First-principles data

Formula & Space group & Case & Functional & Remark & Result & measured \\
\hline
In4 Sr1 & Imma, orthorhombic & - & r²SCAN, for the best-conducting or the mean polarisation & - & ħω_p of the lowest plasmon (most conductive polarisation or polarisation average) 11.13 eV & - \\
Bi6 Pb1 Te10 & R$\bar{3}$m, rhombohedral & - & HSE06+D3 & - & atomic volume 32.4 Å³/atom & volume 33.75 Å³/atom (diffraction) \\
calcium diantimonide & P2$_{1}$/m, monoclinic & - & r²SCAN, from the optical spectrum & - & plasma frequency of the Drude term 1.89 eV & - \\
Hf1 Sb1 Tc2 & Fm$\bar{3}$m, cubic & - & DFT-PBEsol & - & λ$_{ep}$⟨(ħω)²⟩ 68 meV²; logarithmically averaged phonon energy ħω_log 17.8 meV & - \\
Ba4 Bi3 K1 & P6$_{3}$22, hexagonal & temperature: 300 & Boltzmann equation in PET-MAD, on a structure that the potential relaxed and DFT didn't & - & average lattice thermal conductivity at 300 K from the Boltzmann transport equation with a machine-learned potential 0.58 W/(m K); largest eigenvalue of the κ$_{l}$ tensor at 300 K (MLIP + BTE) 0.72 W/(m K); κ$_{L}$ along the lowest-κ direction at 300 K (MLIP, BTE) 0.52 W/(m K); κ$_{L}$,max/κ$_{L}$,min at 300 K (MLIP, BTE) 1.38; directionally averaged lattice thermal conductivity κ$_{L}$ of the isotopically pure crystal at 300 K from the phonon BTE with an ML potential 0.59 W/(m K); average phonon linewidth as a percentage of frequency at 300 K from a BTE calculation with a machine learning potential (MLP) 2.7 % & - \\
Ge1 Li4 Zn3 & P$\bar{4}$m2, tetragonal & - & DFT-PBEsol & - & mass per unit volume 4.45 g/cm³; electronic DOS g(E$_{F}$) 0.21 per eV per atom & - \\
α-TiNBr & Pmmn & - & DFT-r2SCAN & - & m$_{e}$* 0.41 m₀ & - \\
Ba(OH)F & Imm2 & - & r²SCAN+rVV10 & without LO-TO splitting & maximum zone-center phonon frequency (no LO-TO splitting) 3588 1/cm & - \\
Ag1 F6 Na2 Tl1 & R3, rhombohedral & - & DFT-r2SCAN & - & atomic volume 14.7 Å³/atom & - \\
CdGeP2S6 & Pc & - & r²SCAN+rVV10 & - & atomic volume 21.1 Å³/atom & - \\
H1 O4 Rb2 Ta1 & Cm, monoclinic & - & DFT-r2SCAN & - & mass per unit volume 5.85 g/cm³; E$_{compound}$ − E$_{competing}$ phases 20 meV per atom; E$_{coh}$ 5.20 eV per atom & - \\
KNbB2O6 & Pmn21 & - & r²SCAN+rVV10 & - & net magnetization 0.00 Bohr magnetons per atom & - \\